PW91 gives HfTi2Si3C6 in P31m a computed band gap of 1.12 eV.
revPBE predicts that B2NP in R3m has a computed band gap of 0.29 eV.
HSE06@PBE gives a 2D form of BN in P-6m2 (3 monolayers) a computed band gap of 5.73 eV. As measured, BN (P-6m2) has an optical gap of 6.1 eV (film, 1 layer, 10 K, deep-UV reflectance and photoluminescence).
PBEsol predicts that B2PSb in P3m1 has a computed band gap of 0.25 eV.
HSE06 gives Ga2AlAs3 (gallium aluminum arsenide) in Pm a computed band gap of 1.77 eV.
HSE06@PBE gives a 2D form of beta-MgCl2 (layer count 1) a computed band gap of 7.45 eV. Measurements on bulk MgCl2 (R-3m) find a band gap of 9.2 eV.
rev-vdW-DF2 predicts that the (100) surface plane of FeB-type HfSi (film 13.7 angstroms in thickness) has a computed band gap of 0.00 eV.
HSE06@PBE predicts that the (010) surface plane of In2AlN3 (indium aluminum nitride) in Imm2 (film 10.2 angstroms in thickness) has a computed band gap of 1.64 eV.
PBEsol predicts that ZrNbB4 (zirconium niobium boride) in Pmmm has a computed band gap of 0.00 eV.
PBE predicts that the (100) surface plane of Ti3CN2 in P21/m (film 15.7 angstroms in thickness) has a computed band gap of 0.00 eV.
HSE06 predicts that a (11-20) film of GeTe (about 8 Å thick, with Pb for the outermost Ge) has a computed band gap of 1.03 eV.
PBE+D3(BJ) predicts that Li3Ga2AlS6 (lithium gallium aluminum sulfide) in C2/m has a computed band gap of 1.51 eV.
PBE0 gives Rb2Pb2Cl3IBr2 in Pmm2 a computed band gap of 3.13 eV.
HSE06@PBE gives the (001) surface plane of rock-salt CsCl (film 3.4 angstroms in thickness) a computed band gap of 5.61 eV. In experiments on bulk CsCl (CsCl type, Pm-3m), the band gap is 8.3 eV (mostly low-temperature values).
r2SCAN predicts that the (110) surface plane of zinc-blende GaP in F-43m (film 5.8 angstroms in thickness) has a computed band gap of 0.69 eV. In the lab, bulk GaP (F-43m) shows a band gap of 2.26 eV (approximate).
PBEsol gives the (100) surface of ZrLi in P4/nmm (9.0 Å film) a computed band gap of 0.00 eV.
RPBE predicts that HfTiSi2 (hafnium titanium silicide) in Pmc21 has a computed band gap of 0.00 eV.
PBEsol predicts that the (110) surface plane of CsTlClI in P4mm (film 3.5 angstroms in thickness) has a computed band gap of 3.03 eV.
HSE06 predicts that In4Ga2P3SbAs2 in Cm has a computed band gap of 0.64 eV.
PBE+D3(BJ) predicts that a 2D form of PdAs2 (palladium arsenide) in I4/mmm (3 monolayers) has a computed band gap of 0.00 eV.
PBE predicts that the (100) surface of LiFeP in P4/nmm (3.7 Å film) (remark: doubtful) has a computed band gap of 0.00 eV.
PBE predicts that tetragonal CsAuI3 in I4/mmm (remark: doubtful) has a computed band gap of 0.69 eV. Measurements on CsAuI3 (I4/mmm) find a band gap of 1.31 eV (mixed-valence double perovskite, direct).
r2SCAN gives the (110) surface plane of intermetallic LiRuIn2 in Fm-3m (film 9.1 angstroms in thickness) a computed band gap of 0.00 eV.
HSE06@PBE gives the (010) surface plane of Cd2ZnTe3 (cadmium zinc telluride) in Imm2 (film 13.5 angstroms in thickness) a computed band gap of 2.06 eV.
r2SCAN predicts that the (11-20) surface plane of In2AlAs3 (indium aluminum arsenide) in P3m1 (film 8.5 angstroms in thickness) has a computed band gap of 1.41 eV.
optB88-vdW predicts that the (001) surface plane of diamond-cubic Ge in Fd-3m (slab thickness 5.7 Å, H-passivated) has a computed band gap of 1.84 eV.
r2SCAN gives Y4Hf3SnO14 (yttrium hafnium tin oxide) in R-3m a computed band gap of 4.21 eV.
PBE+D3(BJ) gives a 2D form of BiSb3Se2Te4 in Pm (layer count 1) a computed band gap of 0.84 eV.
HSE06 gives the (110) surface of zinc-blende AlP in F-43m (7.8 Å film) a computed band gap of 2.17 eV. In the lab, bulk AlP (F-43m) shows a band gap of 2.43 eV.
HSEsol gives W2MoSi6 (tungsten molybdenum silicide) in C222 a computed band gap of 0.35 eV.
HSE06@PBE predicts that the (100) surface of In2Al3P5 in Imm2 (6.0 Å film) has a computed band gap of 1.12 eV.
r2SCAN gives CdCl2 (cadmium chloride) in R-3m a computed band gap of 4.04 eV. As measured, CdCl2 (R-3m) has a band gap of 6.4 eV (single crystal, near-normal-incidence reflectance).